First-principles data

With WC, we obtain for SrAu2GeS2Se2 (No. 1) (remark: doubtful: it includes the strain energy of another functional's geometry) a ΔE_f of -0.59 eV/atom.
Calculations on Nb6MoRu (No. 47) with MACE-MPA-0 (machine-learned potential) yield a shear modulus (VRH average) of 60.20 GPa, an aggregate Young's modulus Y (VRH) of 166.2 GPa, a Poisson's ratio (Hill) of 0.381, a polycrystalline P-wave velocity of 5.864 km/s, a transverse sound velocity v_t of the polycrystalline aggregate of 2.576 km/s and a θ_D from the mean sound velocity of 335.0 K.
With PET-OMAD-S (machine-learned potential), we obtain for MgLi2SnS4 (No. 111) a lowest zone-center optical phonon frequency (negative if imaginary) of 101.1 cm-1.
With HSE06+D3(BJ), we obtain for CS2 (Pnma) a calculated band-gap energy of 3.75 eV.
With SevenNet-l3i5 (machine-learned potential), we obtain for RuCo7 (P-6m2) (remark: without LO-TO splitting) a top zone-centre optical mode of 315 cm-1.
Calculations on AgWP2S6 (P2/c) with rev-vdW-DF2 (remark: doubtful: a missing or small moment may come from starting with too little spin, or none) yield a calculated band-gap energy of 0.00 eV.
With LDA, we obtain for V4PbC2As (No. 187) (remark: doubtful: it includes the strain energy of another functional's geometry) a ΔE_f of -0.45 eV/atom.
With MACE-MPA-0 (machine-learned potential), we obtain for FeCo5Zn2 (No. 139) a shear modulus (VRH average) of 68.32 GPa, an aggregate Young's modulus Y (VRH) of 181.4 GPa, an elastic stiffness c11 of 315.3 GPa, an elastic stiffness c12 of 60.31 GPa, an elastic stiffness c13 of 159.3 GPa and an elastic stiffness c33 of 194.2 GPa.
Calculations on PbCdSe2 (No. 156) (under an applied pressure of 6 GPa) with r2SCAN yield a V/N of 29.5 Å³/atom.
Calculations on SrB6 (Pm-3m) with PBEsol yield a V/N of 10.4 Å³/atom.
With r2SCAN+D3(BJ), we obtain for MoW3S8 (Imm2) (-0.5% uniaxial strain along [100]) a calculated direct gap E_g,dir of 1.714 eV. As measured, Mo0.25W0.75S2 (alloy, P63/mmc) has an optical gap of 1.9 eV (1 layer, reflectance contrast at room temperature).
Calculations on BaSrIn4O8 (No. 6) (under an applied pressure of 8 GPa) with DD-RSH-CAM yield a calculated band-gap energy of 5.08 eV.